Simulation summary

tetragonal WGeSi [I4mm], Zn substituting for Ge, 1 in 9 by PET-OMat-S (machine-learned potential) -> ΔE_sub 0.37 eV
orthorhombic Sb2Se3 [Pnma] by LDA (remark: doubtful: it includes the strain energy of another functional's geometry) -> formation energy per atom -0.21 eV atom⁻¹; vs lab value: formation enthalpy = -128.7 kJ/mol (298.15 K, weighted average of two determinations, calorimetry)
rhombohedral ordered Mg0.2Zn0.8S [R3m], (11-20)-oriented surface, 7.8 Å film by LDA -> electron affinity 3.46 eV
tetragonal BiSi2NbO8 [I-4m2], (100)-oriented surface, 10.2 Å film by GGA-PBE -> electron affinity 4.87 eV
tetragonal SrTiO3 [I4/mcm], (100) surface, 8.2 Å film by GGA-PBEsol -> surface energy σ 1.13 J m⁻²
rhombohedral Sb2STe2 [R3m], Cl substituting for S, 1 in 7 by SCAN (remark: doubtful: it includes the strain energy of another functional's geometry) -> ΔE_sub -0.48 eV
monoclinic Ti2WVO8 [Cm] by GGA-PBE -> net magnetization 0.20 μB/atom
rhombohedral YBiI6 [R3] by GLLB-SC -> hole effective mass mh* harmonically averaged over directions 2.496 m_0
orthorhombic CsB3C5 [Amm2], neutral C-on-B antisite (next to 2 B and 1 C), 36-atom cell, from the pure elements by SevenNet-0 (machine-learned potential) (remark: doubtful: it relaxed to a cell whose proportions differ from the given one's by over 8%) -> E_f -1.44 eV
rhombohedral WSTe [R3m], freestanding sheet, 2 layers by HSE -> theoretical direct band gap 1.018 eV
tetragonal TiCuAl4 [I4/mmm], Au substituting for Cu, 1 in 4 by LDA (remark: doubtful) -> N(E) within ~0.4 eV of EF 0.712 states/eV per atom
CuPt-ordered In0.5Ga0.5P, (11-20)-oriented surface, 4.1 Å film by PBEsol+D3(BJ) -> IP 5.58 eV
rhombohedral NiAl [R-3m], neutral vacancy on the Al sublattice, 32-atom cell, Ni-rich by GGA-PBE -> E_f 1.09 eV
Pt3SSe5, neutral vacancy on the Pt sublattice (next to 2 S and 4 Se) in a sheet, 27-atom cell, from the pure elements by r²SCAN (remark: doubtful: it includes the strain energy of another functional's geometry) -> E_f 3.46 eV
rhombohedral ordered AgTa0.5Nb0.5O3 [R-3], (11-20)-oriented surface, 8.2 Å film by LDA -> theoretical direct band gap 1.647 eV
phenacite-type Ge3N4 by LDA -> a-axis length 8.029 Å, unit-cell parameter c 3.073 Å, D_calc 5.302 g/cm³, ⟨dNN⟩ 1.831 Å, separation of the closest pair of atoms 1.829 Å; vs lab value: a = 8.038, c = 3.074 Å (powder); Ge3N4 (rhombohedral, R-3): density = 5.29 g/cm³ (X-ray)
rhombohedral ordered MgSn0.5Si0.5O3 [R3], neutral Mg-on-Sn antisite, 40-atom cell by GGA-PBEsol -> total magnetization of the cell 1.998 Bohr magnetons, largest local spin magnetic moment μ_spin 0.192 Bohr magnetons
Co2FeAl [Fm-3m], neutral Al vacancy, 32-atom cell by GGA-PBEsol -> mean outward displacement of first-shell atoms from the defect site -0.069 Å, max. displacement of host atoms 0.069 Å
trigonal NbSi2 [P3_212], neutral H interstitial, 27-atom cell by TPSS (remark: doubtful: the average over energy may be far from the value at the Fermi level itself, and can even change the other way) -> N(E) within ~0.4 eV of EF 0.309 states/eV per atom
orthorhombic Cu3TaSe2S2 [Cmm2] by r²SCAN -> low-frequency dielectric constant 6.5
rhombohedral ordered Cd0.25Zn0.75O [R3m], Li substituting for Zn (site 2 of 3), 1 in 12 by GGA-PBE -> ΔE_sub 0.46 eV
NiB [Cmcm], (001) surface, 6.0 Å film by PET-OMat-S (machine-learned potential) -> surface energy σ 2.41 J m⁻²
cubic CuTe [Fm-3m], (110)-oriented surface, 5.7 Å film by LDA -> N(E) within ~0.2 eV of EF 0.741 states/eV per atom
Nb3Mo3Al2 [Pmm2] by LDA -> formation energy per atom -0.23 eV atom⁻¹